r²SCAN+SOC predicts that ordered Ba0.5Sr0.5Zn [R3m] has a DOS near E_F (about ±0.4 eV) of 0.932 states/eV per atom.
DFT (r2SCAN) predicts that a (110)-oriented ZnTiZr4 surface [P4/mmm] (film 8.7 angstroms in thickness) has an avg. NN distance r_NN of 2.855 Å, a film thickness measured between the outermost atomic centers of 6.638 Å and a minimum distance between any two atoms of 2.836 Å.
HISS predicts that neutral antisite indium on the hafnium sublattice in In5Co2Zr2Hf2 [P2/m] (simulation box of 33 atoms) has a DOS near E_F (about ±0.4 eV) of 0.318 states/eV per atom.
vdW-DF2 gives a (100)-oriented In3Ru surface [P4_2/mnm] (film 7.0 angstroms in thickness) (remark: doubtful: it includes the strain energy of another functional's geometry) an E_surf of 0.92 J m⁻².
MS-B86bl gives the (110) surface of NbV5W4 [P4/mmm] (8.6 Å film) (remark: doubtful: it includes the strain energy of another functional's geometry) an E_surf of 2.92 J m⁻².
DFT-PBEsol gives Ru2CaBGe2 [P4/mmm] a DOS near E_F (about ±0.4 eV) of 0.366 states/eV per atom.
DFT (r2SCAN) gives a neutral Ni-on-Co antisite in CoNi4Cu3 [P2/m] (32-atom cell) a DOS near E_F (about ±0.4 eV) of 0.989 states/eV per atom, a spin polarisation near the Fermi level of -58.19 %, a net spin magnetization integrated over the cell of 14.34 μB and a largest local magnetic moment (spin contribution) of 2.057 μB.
DFT (LDA) gives the (110) surface of AuGa [Pnma] (7.8 Å film) a work function of 4.60 eV.
DFT (r2SCAN) gives the (001) surface of Ba3GeO [Pnma] (14.9 Å film) an E_surf of 0.48 J m⁻².
hybrid DFT (HSE06) predicts that a (001)-oriented Ru6NbTi5 surface [Immm] (film 13.0 angstroms in thickness) has a DOS near E_F (about ±0.2 eV) of 0.446 states/eV per atom.
BEEF-vdW predicts that Sn substituting for As (site 2 of 2) in Ga2AsSb [P1] (1 in 8) has a substitutional energy of 1.09 eV.
DFT (r2SCAN) predicts that Pb3Sn [I-42d] (remark: doubtful: the cell and its end members may not have kept one structure) has a mixing energy relative to Sn and Pb in the I41/amd structure of 3.083 meV atom⁻¹.
DFT-PBEsol gives Ru3Ge [P6_3/mmc] a computed band gap of 0.00 eV.
DFT-PBEsol predicts that a (110)-oriented Al5Fe3 surface [P4/mmm] (film 6.2 angstroms in thickness) has a net spin moment of 0.43 μB/atom.
DFT-PBEsol gives the (10-10) surface of TiCoGe [P63mc] (10.3 Å film) an E_surf of 2.59 J m⁻².
DFT-PBEsol predicts that a (0001)-cut slab of metallic lithium (thickness ≈ 15 Å, Mn substituted for the outermost Li) has a net spin moment of 1.41 μB/atom.
DFT-PBEsol predicts that AlCu5Ag6 [Amm2] has a DOS near E_F (about ±0.4 eV) of 0.316 states/eV per atom.
Stillinger-Weber (force field) gives Cd4Zn6TeS3Se6 [Pm] a G_H of 33.56 GPa, an E_Hill of 86.29 GPa, a maximum zone-centre vibrational frequency of the computational cell of 420.6 cm⁻¹, a mixing energy relative to Cd2Zn3S2Se3 and Cd2Zn3Te2Se3 in the R3m structure of -6.954 meV atom⁻¹, a Poisson's ratio (Voigt–Reuss–Hill average) of 0.286 and a polycrystalline longitudinal sound velocity of 4.621 km/s.
DFT (r2SCAN) gives Al substituting for Fe (next to 8 Fe) in D03 Fe3Ga [Fm-3m] (1 in 24) a DOS near E_F (about ±0.4 eV) of 0.754 states/eV per atom, a spin polarisation near the Fermi level of -56.03 %, a net spin magnetization integrated over the cell of 57.97 μB and a largest local magnetic moment (spin contribution) of 2.712 μB.
DFT (r2SCAN) gives sulfur at the selenium position in HgMnC4N4Se4 [P1] (substituted fraction x = 1/8) a length of lattice vector a of 4.782 Å, a cell length b of 8.436 Å, a cell parameter along the c axis of 8.437 Å, an avg. dopant–NN distance of 1.631 Å and a change in cell volume per atom of -0.906 %.
DFT-PBEsol predicts that a (001)-oriented Au2ScSi surface [Cmcm] (film 10.4 angstroms in thickness) has a work function of 4.87 eV.
mBEEF gives neutral interstitial gallium in Ga4In4S3Se5 [P3m1] (48-atom supercell, referenced to the pure elements) (remark: doubtful: it includes the strain energy of another functional's geometry) a defect formation energy of 2.11 eV.
rMS-RPBEl gives Rh3NbTi2 [P4/mmm] a DOS near E_F (about ±0.4 eV) of 0.919 states/eV per atom.
revTPSS gives lanthanum scandium oxide [R3c] a volume per atom of 13.5 Å3/atom. Measurements on LaScO3 (Pnma) find a volume of 13.31 Å³/atom (diffraction).
hybrid DFT (HSE06) gives the (100) surface of CoAg3Cu2 [C2/m] (16.4 Å film) (remark: doubtful: it includes the strain energy of another functional's geometry) an E_surf of 1.07 J m⁻².
DFT-PBEsol predicts that a neutral vacant carbon site (next to 3 Si) in Sn2Si4C3Ge3 [P1] (simulation box of 24 atoms) has a DOS near E_F (about ±0.4 eV) of 0.221 states/eV per atom.
WC predicts that AlGa5MgN2P5 [P1] (pair in the middle configuration) (remark: doubtful) has a computed largest gap near E_F of 0.583 eV.
rev-vdW-DF2 predicts that a (10-10)-oriented Ga3RhIr2Zr3 surface [P-62m] (film 18.6 angstroms in thickness) (remark: doubtful) has a DOS near E_F (about ±0.2 eV) of 0.589 states/eV per atom.
DFT (r2SCAN) predicts that germanium at the indium position in Pb3InZr5 [P6_3/mcm] (substituted fraction x = 1/4) has a substitutional energy of -1.39 eV.
DFT-PBEsol gives a neutral vacant cadmium site in ordered Cd0.25Zn0.75Te [P-4m2] (32-atom supercell, referenced to the pure elements) a defect formation energy of 2.14 eV.
DFT-PBEsol gives tin at the bismuth position (site 1 of 2) in BiCaO3 [R3] (substituted fraction x = 1/6) a net spin magnetization integrated over the cell of 1 μB and a largest local magnetic moment (spin contribution) of 0.152 μB.
hybrid DFT (HSE06) predicts that ordered Cd0.8Zn0.2Se [I-4] has a volume per atom of 27.7 Å3/atom.